{"compound": "Fe3N2", "space_group": "Pnma, No. 62", "method": "GGA-PBEsol", "atomic volume [Å³ per atom]": 8.2}
{"compound": "Ca6Mg2N", "space_group": "Fm-3m, No. 225", "method": "HSEsol", "calculated energy gap [eV]": 0.00}
{"compound": "BeHgS2", "space_group": "Pmn21, No. 31", "method": "GGA-PBEsol", "calculated E_g^dir [eV]": 1.103}
{"compound": "LaYSn2", "space_group": "Pm, No. 6", "method": "r²SCAN", "electronic density of states near the Fermi level (within about 0.4 eV) [states/eV per atom]": 0.625, "arithmetic mean of the Voigt and Reuss shear moduli [GPa]": 33.23, "VRH Young's modulus [GPa]": 84.91, "ΔH_mix relative to LaSn (Cmcm) and YSn (Cmcm) [meV per atom]": 26.20, "Poisson's ratio from the Hill-averaged bulk and shear moduli": 0.278, "polycrystalline longitudinal elastic wave velocity v_l [km s⁻¹]": 4.096}
{"compound": "Fe3Sn", "space_group": "Pm-3m", "method": "r²SCAN", "atomic volume [Å³ per atom]": 14.0, "experiment": "Fe3Sn (P63/mmc): volume = 13.98 Å³/atom (diffraction)"}
{"compound": "Hf3Zn3N", "space_group": "Fd-3m", "system": "Y substituting for Hf, 1 in 12", "method": "HSE", "substitution energy E_sub [eV]": 0.28}
{"compound": "PtSn2Nb2S10", "space_group": "Cm, No. 8", "method": "PET-MAD-S 1.6+D3(BJ) (machine-learned potential)", "lowest optical phonon frequency at Γ (imaginary shown as negative) [cm-1]": 34.94}
{"compound": "Ba2AgCu", "space_group": "R3m, No. 160", "system": "(11-20)-oriented surface, film 6.9 angstroms in thickness", "method": "AM05", "calculated energy gap [eV]": 0.00}
{"compound": "HfFeGe", "space_group": "P4/nmm", "system": "(001) surface, 6.2 Å film", "method": "N12", "remark": "doubtful: it includes the strain energy of another functional's geometry", "surface energy γ [J/m2]": 1.31}
{"compound": "Sc5P4Se", "space_group": "I4/m, No. 87", "method": "r²SCAN", "atomic volume [Å³ per atom]": 19.1}
{"compound": "Ti6PtGe2", "space_group": "P-62m, No. 189", "system": "neutral point defect Pt_Ti (6-fold site), relative to the pure elements, supercell of 27 atoms", "method": "r²SCAN", "defect formation energy [eV]": -0.30}
{"compound": "SnSi6Ge5", "space_group": "P1, No. 1", "method": "r²SCAN", "harmonic average of the effective mass of holes over crystal directions [m₀]": 0.363}
{"compound": "Ca2LaTaO6", "space_group": "C2/m, No. 12", "system": "(010)-oriented surface, film 11.7 angstroms in thickness", "method": "GGA-PBEsol", "CBM depth below vacuum [eV]": 2.43}
{"compound": "BaPb2C2O6F2", "space_group": "R-3m, No. 166", "system": "point defect Cu_Pb, 1 of 8 replaced", "method": "r2SCAN+rVV10", "total magnetization of the cell [Bohr magnetons]": 1, "maximum atom-resolved spin moment [Bohr magnetons]": 0.664}
{"compound": "kusachiite (copper bismuthate)", "method": "r2SCAN+D4", "remark": "not the ground state", "calculated widest band gap in the vicinity of the Fermi level [eV]": 0.713, "calculated gap between the highest occupied and lowest unoccupied levels [eV]": 0.713, "experiment": "band gap = 1.72 eV (JCPDS 84-1969 phase, powder, UV-vis diffuse reflectance)"}
{"compound": "BaPt2AsSb", "space_group": "P21/m, No. 11", "system": "(010)-oriented surface, film 4.6 angstroms in thickness", "method": "HSE", "electron work function [eV]": 3.38}
{"compound": "La2Ir3Ga", "space_group": "R-3m", "system": "Pd substituting for Ir, 1 in 12", "method": "r²SCAN", "electronic density of states near the Fermi level (within about 0.4 eV) [states/eV per atom]": 0.509}
{"compound": "Nb3TeSe", "space_group": "Fmm2, No. 42", "method": "PET-MAD-S 1.6 (machine-learned potential)", "remark": "doubtful: it includes the strain energy of another functional's geometry", "ΔH_mix relative to Nb3Te2 (I4/mmm) and Nb3Se2 (I4/mmm) [meV per atom]": -0.048}
{"compound": "Ag2PdSnF8", "space_group": "P-1, No. 2", "system": "(110)-oriented surface, film 3.7 angstroms in thickness", "method": "vdW-DF-cx", "remark": "doubtful: it includes the strain energy of another functional's geometry", "surface energy γ [J/m2]": 0.26}
{"compound": "La2FeCoO6", "space_group": "R-3, No. 148", "method": "HSE", "remark": "doubtful: it includes the strain energy of another functional's geometry", "ΔH_mix relative to LaCoO3 (R-3c) and LaFeO3 (R-3c) [meV per atom]": -37.64}
{"compound": "La2Co2Si", "space_group": "R-3m, No. 166", "system": "neutral point defect v_La, relative to the pure elements, supercell of 35 atoms", "method": "HSE", "remark": "doubtful: it includes the strain energy of another functional's geometry", "defect formation energy [eV]": 2.39}
{"compound": "Zn7Al", "space_group": "P-6m2, No. 187", "method": "r²SCAN", "electronic density of states near the Fermi level (within about 0.4 eV) [states/eV per atom]": 0.194}
{"compound": "LaRhNiSnAs", "space_group": "P4/nmm", "system": "(100) surface, 8.6 Å film", "method": "r2SCAN+rVV10", "electronic density of states near the Fermi level (within about 0.2 eV) [states/eV per atom]": 0.725}
{"compound": "Y2PtSi3", "space_group": "P6/mmm, No. 191", "system": "point defect Hf_Y (next to 12 Si), 1 of 8 replaced", "method": "optB88-vdW", "remark": "doubtful: it includes the strain energy of another functional's geometry", "substitution energy E_sub [eV]": 1.51}
{"compound": "HfNb2Si2", "system": "thin (100)-oriented layer, approximately 10 Å thick, indexed in the ordered unit cell, with Ti on the outermost Nb sites", "method": "GGA-PBEsol", "net magnetization [Bohr magnetons per atom]": 0.08}
{"compound": "Hf3S3Se2Te", "system": "neutral S vacancy in a sheet, 36-atom cell", "method": "HSEsol", "calculated widest band gap in the vicinity of the Fermi level [eV]": 1.245, "maximum atom-resolved spin moment [Bohr magnetons]": 0.000}
{"compound": "ordered In0.375Ga0.25Al0.375P", "space_group": "Pm, No. 6", "method": "HSE", "a-axis length [Å]": 6.890, "lattice constant b [Å]": 3.981, "c-axis length [Å]": 13.23, "conventional unit cell angle β [degrees]": 100.0}
{"compound": "Ca2GaBi4", "space_group": "I4/mmm", "method": "v2-sregTM", "remark": "doubtful", "electronic density of states near the Fermi level (within about 0.4 eV) [states/eV per atom]": 0.425}
{"compound": "Sr6TiO8", "space_group": "Fm-3m, No. 225", "method": "GGA-PBEsol", "calculated widest band gap in the vicinity of the Fermi level [eV]": 3.339, "calculated gap between the highest occupied and lowest unoccupied levels [eV]": 3.339}
{"compound": "PuSb", "space_group": "Fm-3m", "method": "PET-OMat-S (machine-learned potential)", "atomic volume [Å³ per atom]": 30.6, "experiment": "volume = 30.39 Å³/atom (diffraction)"}
{"compound": "Ta3Re3S11Cl", "space_group": "P1, No. 1", "system": "middle dopant–dopant configuration", "method": "HSE06+D3(BJ)", "remark": "doubtful: it includes the strain energy of another functional's geometry", "pairwise interaction energy ΔE_int (positive = repulsive) [eV]": 0.637}
{"compound": "Be2Zr", "space_group": "P6/mmm, No. 191", "system": "(10-11)-oriented surface, film 9.2 angstroms in thickness", "method": "r2SCAN+D3(BJ)", "remark": "doubtful: the cells may differ in a second way, such as a distortion that only some of them made, so their differences needn't come from the stated change", "electron work function [eV]": 3.53}